## V4W5 [I4/mmm], neutral V-on-W antisite (14-fold site), 27-atom cell
LDA results
density of states within about 0.4 eV of the Fermi level: 0.895 states/eV per atom

## CaCrO3 [Pnma]
HSE06 results
remark: not the ground state
largest spin moment on one atom: 1.807 μB
experimental value: ordered moment 1.2 μB (perovskite, for Cr, quoted experimental value)

## Ag₂S₃(1 0 0) [No. 43], slab thickness = 9.0 Å
r2SCAN results
surface energy: 0.42 J/m²

## Pd₇SnGe₂ [No. 139]
PBEsol results
lowest optical phonon at the zone centre (negative if imaginary): 73.63 cm⁻¹

## MgCu₅ [No. 191], neutral Cu vacancy (V_Cu) (12-fold site), 36 atoms per supercell
r2SCAN results
mean outward shift of the defect site's first shell of neighbours: -0.037 Å
largest shift of a host atom: 0.155 Å

## Sr₂NbO₄ [No. 139], neutral O vacancy (V_O) (next to 1 Nb), 35-atom supercell, referenced to the pure elements
MACE-MPA-0 (machine-learned potential) results
formation energy: 5.98 eV

## CdSb₂(0001) [No. 164], slab thickness = 21.9 Å
LDA results
theoretical band gap: 0.00 eV

## CoNiGe(101̄0) [No. 189], slab thickness = 11.4 Å
PBEsol results
remark: doubtful
density of states within about 0.2 eV of the Fermi level: 1.033 states/eV per atom
spin polarisation near the Fermi level: -31.76 %
largest spin moment on one atom: 1.205 μB